When Pb₂SiN₄ [I4̄2d] is calculated with PBEsol, the volume is 13.9 Å³/atom.
We ran PBE on ErHo₇FeCd₃ [P6₃mc] and found that its volume is 26.5 Å³/atom.
When Sn₂Si₄C₅Ge [P3m1] ((0001)-plane biaxial strain: -1.5%) is calculated with PET-OMat-S (machine-learned potential), the volume is 13.7 Å³/atom.
We ran PET-OMat-S+D3(BJ) (machine-learned potential) on 3R-copper indium oxide ((0001)-plane biaxial strain: -1%) and found that its volume is 13.7 Å³/atom. As measured, unstrained CuInO2 (R-3m) has a volume of 13.60 Å³/atom (diffraction).
We ran PET-OMat-S (machine-learned potential) on tetragonal BaNi2As2 [I4/mmm] and found that its volume is 20.3 Å³/atom.
We ran PET-MAD-S 1.6 (machine-learned potential) on ordered Cd₂Sn₀.₅Si₀.₅O₄ [I4̄] (+1.5% axial strain in the [001] direction) and found that its volume is 14.7 Å³/atom.
We ran PBEsol on Ti₂N₂O [Cmc2₁] and found that its volume is 16.3 Å³/atom.
When InWAs3 [R-3c] is calculated with PET-MAD-S 1.6 (machine-learned potential), the volume is 21.9 Å³/atom.
When MgSnCd₂Se₄ [C2/m] (pressure: 12 GPa) is calculated with LDA, the volume is 19.7 Å³/atom.
We ran PET-OMat-S (machine-learned potential) on cubic ZrO2 [Fm-3m] (at 9 GPa) and found that its volume is 10.8 Å³/atom. Measurements on ZrO2 (Fm-3m) at ambient pressure find a volume of 10.99 Å³/atom (diffraction).
We ran PBE on hafnium(IV) selenide (HfSe₂) [P4₂/nmc] and found that its volume is 23.9 Å³/atom.
When Pb3STe2 [I4/mmm] is calculated with r2SCAN, the volume is 32.3 Å³/atom.
When VHfTa₂Si₂ [Amm2] (pressure: 6 GPa) is calculated with r2SCAN, the volume is 15.6 Å³/atom.
We ran PET-OMat-S (machine-learned potential) on MoRu₉ [P6̄m2] and found that its volume is 14.0 Å³/atom.
We ran PBEsol on ordered Sn₀.₇₅Si₀.₂₅C [P4̄3m] ((001)-plane biaxial strain: +1.5%) and found that its volume is 14.6 Å³/atom.
We ran PBEsol on Be₂NiAgAl₂ [Pm] (pressure: 12 GPa) and found that its volume is 11.9 Å³/atom.
When Cr2O3 [R-3c] (-0.5% biaxial strain in the (11-20) plane) is calculated with rigid-ion Morse (force field), the volume is 9.8 Å³/atom. When unstrained Cr2O3 (R-3c) is measured, the volume is 9.66 Å³/atom (diffraction).
When Ti2AuCu [P4mm] is calculated with MACE-MPA-0 (machine-learned potential), the volume is 15.6 Å³/atom.
When B₂NP [P3m1] is calculated with PET-OMat-S (machine-learned potential), the volume is 8.8 Å³/atom.
When CoPt [R-3m] (at 4 GPa) is calculated with EAM (force field), the volume is 12.7 Å³/atom. Measurements on CoPt (P4/mmm) at ambient pressure find a volume of 13.34 Å³/atom (diffraction).
When ordered Si₀.₅Ge₀.₅ [Pmma] is calculated with MACE-MPA-0 (machine-learned potential), the volume is 21.7 Å³/atom.
When Co₄NiSi₁₀ [Immm] ((001)-plane biaxial strain: -0.8%) is calculated with MACE-MPA-0 (machine-learned potential), the volume is 12.9 Å³/atom.
When HgCd3S2Se2 [Pmm2] is calculated with PET-MAD-S 1.6+D3(BJ) (machine-learned potential), the volume is 26.8 Å³/atom.
We ran PET-OMat-S (machine-learned potential) on Nb2PtPdSi2 [Pmn21] (+2% biaxial strain in the (001) plane) and found that its volume is 15.7 Å³/atom.